Calculated properties

At the DFT-PBEsol level, Ca3LaSe4 [Cmmm] (-2.25% uniaxial strain along [010]) shows a volume of 25.3 Å³/atom.

According to MACE-MPA-0 (machine-learned potential), Cu₃AgNi [Cm] has a volume of 13.0 Å³/atom.

At the MACE-MPA-0 (machine-learned potential) level, DyCuPb [F-43m] shows a volume of 23.6 Å³/atom.

At the r²SCAN+D3(BJ)-ATM level, C7H8O2Te [P-1] (at 2 GPa) (remark: doubtful: the cell isn't fully relaxed) shows a hole mass (harmonic mean over directions) of 1.601 m_e.

According to DFT-HSE06, Ac₂ZnO₄ [I4/mmm] (-1% biaxial strain in the (001) plane) has a strain normal to the (001) plane of 0.838 %.

According to DFT-r2SCAN, Cd₆BeSe₇ [R3] has an elastic constant C13 of 37.69 GPa, an elastic constant C33 of 91.38 GPa, an elastic constant C44 of 16.03 GPa, a Poisson's ratio (Hill average) of 0.349, a longitudinal speed of sound in a polycrystal of 3.812 km/s and a transverse speed of sound in a polycrystal of 1.836 km/s.

At the LAK level, NbSe₂ [Pa3̄] shows a calculated band gap of 0.00 eV. When NbSe2 (2H, P63/mmc) is measured, the band gap is 0 eV (a metal, no gap).

According to r²SCAN+D3(BJ), TiSn2NbSe8 [P3m1] (-1% biaxial strain in the (0001) plane) has a density of states within about 0.4 eV of the Fermi level of 0.269 states/eV per atom, an energy relative to the unstrained cell of 2.218 meV/atom and a mean in-plane stress, positive in tension of -1.520 GPa.

According to HSE06+D3, beta-InSe has a calculated smallest direct gap of 1.266 eV. In the lab, it shows a band gap of 1.34 eV (single crystal, 17 K, optical absorption edge).

At the MACE-MPA-0 (machine-learned potential) level, InAgSeTe [R3m] (-2.4% biaxial strain in the (0001) plane) shows an energy relative to the unstrained cell of 7.142 meV/atom and a mean in-plane stress, positive in tension of -1.396 GPa.

At the DFT-HSE06 level, GaHf₂C [R3m] (at 2 GPa) shows a calculated band gap of 0.00 eV.

According to DFT-PBEsol, Al₅Co₄Nb [P4/mmm] has a lattice constant a of 2.832 Å, a lattice constant c of 15.36 Å, a density of 6.250 g/cm³ and a mean distance to the nearest neighbour of 2.487 Å.

At the HSE12 level, Al₃Ga₄P₃As₄ [Imm2] shows a calculated band gap of 2.24 eV.

According to DFT-HSE06, GdCuSTe [R-3m] (-1% uniaxial strain along [0001]) has a net moment of 1.75 μB/atom.

According to DFT (LDA), ZnPdSc₂ [Fm3̄m] has a calculated band gap of 0.00 eV.

According to DFT-HSE06, Sn₄AuK₃ [Pmmn] (at 2 GPa) has a calculated band gap of 0.81 eV.

According to DFT-r2SCAN, Mn₃HgSe₃Te [P3m1] (no spin) has a volume of 23.0 Å³/atom.

According to MACE-MPA-0 (machine-learned potential), In₂Ni₄Ir₂C [P4/mmm] has a bulk modulus of 174 GPa.

According to GW (G0W0 from r²SCAN), C13H11Br2N2Sb [Cm] (+1.6% biaxial strain in the (001) plane) has a calculated band gap of 4.27 eV.

At the TM level, Ni₅Ti [C2/m] shows a calculated band gap of 0.00 eV.

At the AM05 level, PbIrBa [P4/nmm] (remark: doubtful: it includes the strain energy of another functional's geometry) shows an energy of formation of -0.15 eV/atom.

At the DFT-HSE06 level, Cu₂ScO₄ [I4₁/a] (on the lattice of GdCu2O4) shows a density of states within about 0.4 eV of the Fermi level of 0.133 states/eV per atom, a spin polarisation near the Fermi level of 100 % and a largest spin moment on one atom of 0.523 μB.

At the MACE-MPA-0 (machine-learned potential) level, Gd₄Rb₃CsO₈ [R3̄m] shows a lowest optical phonon at the zone centre (negative if imaginary) of 57.77 cm⁻¹.

At the N12 level, ZnAuAg3 [Cm] (Cm order with 56% unlike pairs) shows a calculated band gap of 0.00 eV.